DFT results

Compound; Symmetry; Case; Theory; Result; experiment
AuIn2; R3m, no. 160; -; GGA-PBE; volume per atom 25 Å^3/atom; AuIn2 (Fm-3m): volume 22.91 Å³/atom (diffraction)
In2Ga3AlP6; P3m1, no. 156; -; GFN1-xTB (tight binding); "C44 26.13 GPa; ν (Hill average) 0.299; empirical-model Hv 4.955 GPa; aggregate compressional wave velocity V_P 5.444 km/s; polycrystalline transverse sound velocity 2.914 km/s; Θ_D (elastic) 339.1 K"; -
hcp Mg; -; -; RPBE+D3; calculated energy gap 0.0 eV; band gap 0 eV (a metal, no gap)
Bi2Te3; R-3m, no. 166; -; DFT-LDA; volume per atom 33 Å^3/atom; volume 33.95 Å³/atom (diffraction)
AuCo2BiO4; C2/m, no. 12; -2% biaxial strain in the (001) plane; GGA-PBEsol; "N(E) within ~0.2 eV of E_F 0.320 states/eV per atom; half-trace of the in-plane stress tensor (compression negative) -6.009 GPa"; -
HgZn2In; F-43m, no. 216; -; GGA-PBE; volume per atom 22 Å^3/atom; -
In3GaO6; R3; -; revPBE; calculated energy gap 1.2 eV; -
Na6PBi; R-3m, no. 166; +3.6% biaxial strain in the (0001) plane; PW91; volume per atom 27 Å^3/atom; -
NiPtAg2Cu4; P4/mmm, no. 123; -; GGA-PBEsol; E_f 0.1 eV/atom; -
Ca2NI; R-3m, no. 166; -3% uniaxial strain along [11-20], other dimensions held; GGA-PBEsol; "energy relative to the unstrained structure 8.067 meV/atom; uniaxial normal stress (compression negative) -4.021 GPa"; -
MnBi; P63/mmc, no. 194; -; GGA-PBEsol; volume per atom 22 Å^3/atom; volume 24.50 Å³/atom (diffraction)
wurtzite CdTe; -; -; HSE; calculated lowest direct band-gap energy E_dir 1.401 eV; CdTe (P63mc): band gap 1.47 eV (film, UV-Vis absorption)
Ni4InGaSn2; Pmmm, no. 47; on the lattice of Ni4InGaAl2; GGA-PBEsol; "mean NN distance 2.476 Å; average distance from the Sn site to its 8 nearest neighbors 2.598 Å"; -
YAlN2; P3m1, no. 156; -; PET-OMat-S+D3(BJ) (machine-learned potential); "Hill shear modulus 39.22 GPa; VRH Young's modulus 107.3 GPa; C11 205.1 GPa; C12 84.68 GPa; C13 104.5 GPa; C33 226.1 GPa"; -
Sc2Fe3Ga; P63/mmc, no. 194; -; GGA-PBE; "N(E) within ~0.4 eV of E_F 0.922 states/eV per atom; degree of spin polarisation around E_F -21.61 %; largest local spin magnetic moment μ_spin 1.631 Bohr magnetons"; -
LaMnGa2; P4/mmm; -1.2% biaxial strain in the (001) plane; r²SCAN; calculated energy gap 0.0 eV; -